Simulation summary

Compound  Space group  System  Functional  Remark  Result  experiment
Hf1 N3 Ti1 Zr1  I4mm  biaxially strained by +1.5% in the (100) plane  SevenNet-l3i5 (machine-learned potential)  -  E_strain 6.437 meV per atom; mean biaxial stress (tension positive) 6.008 GPa  -
SnWS4  Imma  -  PET-OMAD-S (machine-learned potential)  -  average volume per atom 22.2 Å3/atom  -
Ge2 N4 Si1  P21/m  uniaxially strained by +3% along [001]  PBE  -  uniaxial stress (+ tensile, − compressive) 7.110 GPa  -
cadmium monosulfide  P63mc  at the lattice parameters of CdSe  PBE  -  G_Hill 18.38 GPa; E_VRH 45.11 GPa; C11 53.98 GPa; C12 17.22 GPa; C13 12.11 GPa  unstrained CdS (P63mc): Young's modulus = 41 GPa (polycrystal, 298 K), C11 = 90.7 GPa, C13 = 46.38 GPa (quoted from Bolef et al.); unstrained CdS (hexagonal, P63mc): shear modulus = 15 GPa (polycrystal, 293 K); unstrained CdS (wurtzite, P63mc): C12 = 58.1 GPa (300 K)
cubic titanium(IV) carbide  -  -  r2SCAN  -  VRH Poisson's ratio 0.207; polycrystalline longitudinal elastic wave velocity vl 10.31 km/s; transverse elastic wave velocity in the polycrystal 6.265 km/s; Debye temperature ΘD from the average sound velocity 951.7 K  Poisson's ratio = 0.19 (face centered cubic), longitudinal speed of sound = 10.09 km/s (ceramic, 96% dense, pulse-echo ultrasonic), transverse speed of sound = 6.1 km/s (ceramic, 96% dense, pulse-echo ultrasonic), Debye temperature = 923 K
Al3 Ni1 W1  I4mm  at the lattice parameters of WRuAl3  PBE  -  calculated band gap 0.00 eV  -
Cs2Pt3S2Se2  Fmm2  -1% biaxial strain in the (001) plane  PBEsol  -  unit cell dimension a 6.444 Å; b-axis lattice constant 10.99 Å; length of lattice vector c 13.88 Å; mass density 7.255 g cm⁻³; mean nearest-neighbour distance 2.665 Å; minimum first-shell distance around Pt 2.333 Å  -
Ge2 Sc2 Te5  P-3m1  -  rVV10  -  minimum optical phonon frequency ω_min at the Γ point (imaginary modes negative) -28.80 cm^-1  -
ordered Al0.5In1.5O3  R-3  R3 chemical order, 12% hetero-pairs  PBE  doubtful: it includes the strain energy of another functional's geometry  total energy minus that of the R3 configuration in which 50% of pairs are unlike 26.02 meV per atom  -
O4 Pb3 Zn1  P4mm  at the lattice parameters of ZnSn3O4  LDA  -  hole effective mass (harmonic mean over directions) 0.737 m0  -
beta-indium(II) selenide  -  -  PET-OMat-S+D3(BJ) (machine-learned potential)  -  C44 9.30 GPa; VRH Poisson's ratio 0.281  -
Cu  Fm-3m  -  PBE  -  average volume per atom 11.9 Å3/atom  volume = 11.83 Å³/atom (diffraction)